TaNbS₂Se₂, 2D form, uniaxial strain εxx = +2%, x ∥ shortest lattice vector by PET-OMat-S (machine-learned potential) → energy relative to the unstrained structure 3.413 meV/atom, uniaxial membrane stress (negative in compression) 1.542 N/m
Sr₂ZnS₃ (space group Pnma), under biaxial strain of +1.2% in the (001) plane by DFT (PBE) → cell volume per atom 24.4 Å3/atom
TaW₃Ag (space group Cm), +2% strain along [001], no Poisson relaxation by DFT (r2SCAN) → energy relative to the unstrained structure 8.332 meV/atom, axial stress under uniaxial loading (tensile positive) 7.829 GPa
WReS₂Se₂ (space group P6̄m2), P = 4 GPa by PBE+D3(BJ) → cell volume per atom 17.5 Å3/atom
RuCo (space group P3m1), +1% biaxial strain in the (0001) plane by DFT (PBEsol) → cell volume per atom 12.1 Å3/atom
CoCuAg₂ (space group P4/mmm) by SevenNet-l3i5 (machine-learned potential) → bulk modulus 141 GPa
Zn₃SSe₂ (space group I4̄m2) by PET-OMat-S (machine-learned potential) (remark: without LO-TO splitting) → highest-frequency Γ mode without LO–TO splitting 281 cm-1
GeHfCSn (space group P3m1) by DFT (PBE) → density of electronic states g(E) within roughly 0.2 eV on either side of the Fermi level 0.489 states/eV per atom, mean Fermi speed 3.654 10⁵ m/s
RhIr3O8 (space group Cmmm), +2% biaxial strain in the (001) plane by vdW-DF → cell volume per atom 11.5 Å3/atom
HfZrSiGeO₈ (space group I4̄m2), under biaxial strain of +2.4% in the (001) plane by DFT (PBE) → cell volume per atom 12.0 Å3/atom
HgCdSe₂ (space group P6₃mc) by DFT (PBEsol) → cell volume per atom 28.7 Å3/atom
NiAs-type ScTe (space group P63/mmc), +3% biaxial strain in the (0001) plane by AM05 (remark: doubtful) → mean Fermi speed 3.439 10⁵ m/s
Sc₂V₂CoCu (space group P4/mmm) by DFT (PBE) (remark: doubtful: it includes the strain energy of another functional's geometry) → formation enthalpy 0.01 eV atom⁻¹
GeSiCSn (space group Pmm2) by optB86b-vdW (remark: doubtful: it includes the strain energy of another functional's geometry) → formation enthalpy 0.41 eV atom⁻¹
Cu₃TaAs₂I₂ (space group Cm) by PET-OMat-S (machine-learned potential) → formation enthalpy -0.03 eV atom⁻¹
GaAs, under biaxial strain of +2% in the (001) plane, other dimensions fixed by bond-order (force field) (remark: without LO-TO splitting) → highest-frequency Γ mode without LO–TO splitting 292 cm-1; vs lab value: unstrained GaAs (F-43m): highest zone-centre phonon 267.5 cm⁻¹ (zone-centre TO phonon)